| Formula | Space group | System | experimental value | Method | Ionization energy [eV] |
|---|---|---|---|---|---|
| diantimony triselenide | Pnma, No. 62 | two-dimensional crystal, layer count 3 | Sb2Se3 (orthorhombic, Pbnm setting, Pnma): ionisation energy 5.13 eV ((100) face, XPS valence band edge and secondary electron cut-off) | PBE+D3(BJ) | 5.0 |
| SnSiO4 | I4_1/amd, No. 141 | (110) facet, 9.3-Å-thick slab | - | HSE06@PBE | 9.2 |